Calculated properties

crystal & space group & case & theory & remark & result & experiment \\
\hline
open-framework elemental silicon (Si24) & #63 & (0 0 1) face, 12.7 Å film, hydrogen-capped & DFT (PBE) & doubtful: it includes the strain energy of another functional's geometry & surface formation energy with respect to the bulk and H₂ molecules 0.071 J m⁻² & - \\
orthorhombic tin(II) selenide & #62 & - & rev-vdW-DF2 & - & atomic volume 27 A^3/atom & SnSe (Fm-3m): volume = 27.27 Å³/atom (diffraction) \\
Al5InN6 & P31m & (10-10) surface, 9.6 Å film & DFT-LDA & - & calculated VBM–CBM gap 2.4 eV & - \\
zircon-type scandium orthophosphate & #141 & - & DFT (PBE) & doubtful: it includes the strain energy of another functional's geometry & formation energy -2.9 eV atom⁻¹ & - \\
BaPbZr2O6 & Pmm2 & - & SevenNet-0 (machine-learned potential) & - & incompressibility 128 GPa & - \\
YScN2 & P4/mmm & - & DFT (PBEsol) & - & incompressibility 186 GPa & - \\
Fe₄MnPdPt₂Ni₈ & #42 & - & PET-OMat-S (machine-learned potential) & - & formation energy -0.1 eV atom⁻¹ & - \\
V₂SeS(1 0 0) & #59 & 8.0 Å film & DFT (PBEsol) & - & work function Φ 4.3 eV & - \\
In₃Al₂GaN₆ & #8 & - & PBE+D3(BJ) & - & atomic volume 13 A^3/atom & - \\
CdZnNbVO₇ & #1 & - & rVV10+U & doubtful: it includes the strain energy of another functional's geometry & formation energy referenced to the C2 phases of CdZnV₂O₇ and CdZnNb₂O₇ -5.294 meV per atom & - \\
TaWS₃Se & #156 & sulfur-site antimony (SbS) (site 2 of 3), 1 in 12 & r2SCAN meta-GGA & doubtful & density of states within about 0.4 eV of the Fermi energy 0.431 states/eV per atom & - \\
Ga₂AlSb₃ & #6 & neutral antimony vacancy (VSb) (site 4 of 6), 24-atom cell, from the pure elements & WC & doubtful: it includes the strain energy of another functional's geometry & energy of formation 2.7 eV & - \\